PET-OMat-S (machine-learned potential) predicts that VHfTaC3 (No. 164) (ε_[0001] = +1.6%, uniaxial) has an atomic volume of 11.0 A^3/atom.
DFT-r2SCAN predicts that Pd3Au3Sn2 (No. 25) (4 GPa) has a near-Fermi-level density of states (DOS, window half-width ≈ 0.2 eV) of 0.354 states/eV per atom.
MACE-MPA-0 (machine-learned potential) gives Mg4HgO5 (R-3m) an atomic volume of 10.6 A^3/atom.
HSE06@PBE gives a 2D sheet of In8Te2Se5S (uniaxial strain of +1.5% in the sheet plane, transverse to the shortest primitive vector) a calculated smallest direct gap of 2.130 eV.
HSE06@PBE gives a 2D sheet of W2Mo2S5Se3 (uniaxial strain of +1.2% in the sheet plane, transverse to the shortest primitive vector) a calculated smallest direct gap of 2.064 eV.
DFT-PBEsol predicts that AlCdInO4 (No. 160) has a hole effective mass (harmonic mean over directions) of 2.610 m_0.
Experiment gives LaLuO3 (Pnma) an optical gap of 5.6 eV (at an unstated temperature, on a single crystal). HSE06@PBE gives LaLuO3 (P3m1) (-2.4% biaxial strain in the (0001) plane) a calculated band gap of 6.04 eV.
r²SCAN0 predicts that alpha-quartz BeF2 has a calculated smallest direct gap of 12.07 eV.
PET-OMAD-S+D3(BJ) (machine-learned potential) predicts that CdZnSe2 (No. 156) has a ΔE relative to Pmc21 of 17.36 meV atom⁻¹.
PET-OMAD-S (machine-learned potential) gives Ti7NbN8 (No. 12) (ε_[100] = -2%, uniaxial) an atomic volume of 9.4 A^3/atom.
SevenNet-l3i5 (machine-learned potential) gives B2 TiRu ((110) plane strained biaxially by +1.6%) a strain energy Es of 6.444 meV atom⁻¹ and a direction-averaged in-plane stress σip (positive for tension) of 4.332 GPa.
DFT-r2SCAN predicts that Sn3Si2C3 (No. 156) (with the lattice vectors of Ge3Si2C3) has a near-Fermi-level density of states (DOS, window half-width ≈ 0.2 eV) of 0.218 states/eV per atom.
Experimentally, BaTiO3 (tetragonal, P4mm) at ambient pressure has a band gap of 3.2 eV (approximate). GW (G0W0@LDA) gives orthorhombic BaTiO3 (3 GPa) a calculated band gap of 3.88 eV.
GW (G0W0@PBE) predicts that Zn4SSe2Te (No. 156) ((0001) plane strained biaxially by +2.4%) has a calculated band gap of 1.24 eV.
DFT-PBEsol gives HfZr2V2N5 (R-3m) a formation enthalpy of -1.61 eV atom⁻¹.
As measured, GeO2 (P42/mnm) has an optical gap of 5.35 eV (rutile, direct-allowed transition). DFT-PBE gives rutile GeO2 (P42/mnm) (started as Pnnm) (remark: doubtful) a calculated band gap of 1.36 eV.
GFN1-xTB (tight binding) gives ZrTi3O8 (P1) (remark: doubtful: it relaxed to a cell whose proportions differ from the given one's by over 8%) a hole effective mass (harmonic mean over directions) of 1.413 m_0.
As measured, Ag (Fm-3m) has a volume of 17.05 Å³/atom (293 K, diffraction). WC gives Ag (Fm-3m) an atomic volume of 16.8 A^3/atom.
DFT-PBE predicts that GaTiTaO6 (P42nm) has a calculated band gap of 1.79 eV.
DFT-PBEsol gives NaGeI3 (R3m) a formation enthalpy of -0.78 eV atom⁻¹.
SevenNet-0 (machine-learned potential) predicts that Cd3SSeTe (No. 156) has a lowest optical-branch frequency at the BZ center (negative for an imaginary mode) of 29.07 cm^-1.
WC predicts that Pb2SbNbO6 (No. 25) (remark: doubtful: it includes the strain energy of another functional's geometry) has a formation enthalpy of -1.74 eV atom⁻¹.
PET-MAD-S 1.6 (machine-learned potential) predicts that TiW (No. 11) ((001) plane strained biaxially by +1.5%) has an atomic volume of 16.4 A^3/atom.
DFT-PBEsol predicts that InGeSbTe4 (No. 119) (2 GPa) has an atomic volume of 28.9 A^3/atom.
DFT-PBEsol predicts that GaCrP (No. 189) has an atomic volume of 12.8 A^3/atom.
In experiments on SrMnO3 (cubic, Pm-3m), the ordered moment is 2.6 μB (for Mn, 77 K). DFT-r2SCAN predicts that 4H-SrMnO3 (P63/mmc) (remark: not the ground state) has a largest local spin magnetic moment μ_spin of 2.759 Bohr magnetons.
SCAN predicts that LuDyFe4 (No. 216) ((001) plane strained biaxially by -2.4%) has a near-Fermi-level density of states (DOS, window half-width ≈ 0.2 eV) of 1.639 states/eV per atom, a spin polarisation in the vicinity of the Fermi level of 25.80 % and a largest local spin magnetic moment μ_spin of 5.220 Bohr magnetons.
DFT-PBE gives TaMoIrCo5 (Amm2) (+1% biaxial strain in the (001) plane) an atomic volume of 12.5 A^3/atom.
WC gives MgLaYO4 (No. 107) (4 GPa) a calculated band gap of 2.66 eV.
PET-OMat-S (machine-learned potential) gives GeSb2S2Te2 (No. 44) (remark: without LO-TO splitting) a highest Γ-point phonon frequency of 298 cm^-1.
DFT-PBE predicts that CsV2P2 (No. 139) (remark: doubtful: it includes the strain energy of another functional's geometry) has a formation enthalpy of -0.52 eV atom⁻¹.
In the lab, CsMnI3 (P63/mmc) shows a volume of 40.42 Å³/atom (diffraction). DFT-PBE predicts that CsMnI3 (No. 194) has an atomic volume of 42.3 A^3/atom.